formula & symmetry & case & functional & largest spin moment on one atom [μB] & experiment \\
\hline
aluminum bismuth iron oxide (AlBiFe2O6) & R3, #146 & - & RPBE & 3.775 & - \\
NiPS3 & C2/m, #12 & strained +6.75% in shear between [100] and [010] & DFT-LDA & 0.913 & unstrained NiPS3 (C2/m): ordered moment 1.05 μB (for Ni, by neutron diffraction) \\